Within PBEsol, Co2 Ti5 (C2/c) (+2% uniaxial strain along [010]) (remark: doubtful: the average over energy may be far from the value at the Fermi level itself, and can even change the other way) is found to have a density of states N(E) averaged over approximately EF ± 0.4 eV of 1.136 states/eV per atom.

Within G0W0+BSE, C1 O1 S1 (R3m) (at 4.5 GPa) is found to have a binding energy of the first direct exciton of 2.523 eV, an optical gap (lowest bright exciton) of 5.245 eV and a n at 589 nm including e–h interaction of 1.834. In the lab, C1 O1 S1 (R3m) shows a refractive index of 1.574 (film, at 670 nm, 50 K, two-angle laser interferometry).

Within AM05, Co1 F6 Ga1 In1 (C2) is found to have a largest local spin magnetic moment μ_spin of 2.631 μB.

Ga1 Pu1 (Pm-3m) was studied in PBEsol, where its magnetization M equals 2.76 μB/atom.

Co5 Cu1 In6 (Cmmm) was studied in SevenNet-0 (machine-learned potential), where its E_form equals 0.14 eV atom⁻¹.

Fe2 Mg1 O6 Ta1 (R3) was studied in r2SCAN (remark: not the ground state), where its atomic volume equals 10.7 A^3/atom.

GdAgO2 (P63/mmc) was studied in HSEsol, where its magnetization M equals 1.75 μB/atom.

Within HSE06, NiPtTe10 (C2/m) (+2% biaxial strain in the (001) plane, other dimensions held) is found to have a density of states N(E) averaged over approximately EF ± 0.4 eV of 0.309 states/eV per atom.

Within LDA+U, Fe1 Li1 Mg1 O3 (Imm2) (-0.75% uniaxial strain along [001]) is found to have a magnetization M of 0.00 μB/atom.

W2Mo2SeTe7 (P3m1) was studied in r²SCANh, where its calculated E_gap equals 0.90 eV.

Within r2SCAN, Cd1 Mg2 S2 Te1 (Cmc2_1) is found to have an atomic volume of 26.5 A^3/atom.

Within HSE06, As4 Cs1 N3 O6 (P6/mmm) is found to have a length of lattice vector a of 5.257 Å, a unit cell dimension c of 10.58 Å, a crystal density of 3.740 g/cm³, an average distance from each atom to its closest neighbor of 1.775 Å, a minimum first-shell distance around Cs of 3.338 Å and a distance from Cs to its farthest first-shell neighbor of 3.338 Å.

Within PET-OMat-S (machine-learned potential), TiPtSi (P-62m) (remark: without LO-TO splitting) is found to have an ω_max(Γ) of 398 cm⁻¹.

Within rVV10, C18H12AgS12 (P-1) (remark: without LO-TO splitting) is found to have an ω_max(Γ) of 3016 cm⁻¹.

Mn2SiGe (P21) was studied in PBEsol, where its crystal density equals 7.398 g/cm³, its average distance from each atom to its closest neighbor equals 2.305 Å, its length of lattice vector a equals 4.555 Å, its unit cell dimension b equals 4.554 Å, its unit cell dimension c equals 4.558 Å and its conventional unit cell angle β equals 90.71 degrees.

Within PBEsol, Ca1 F6 Hg1 Rb2 (Fm-3m) is found to have a GH of 17.57 GPa, an aggregate Young's modulus Y (VRH) of 47.62 GPa, a C11 of 92.37 GPa, a C12 of 36.02 GPa and a C44 of 12.68 GPa.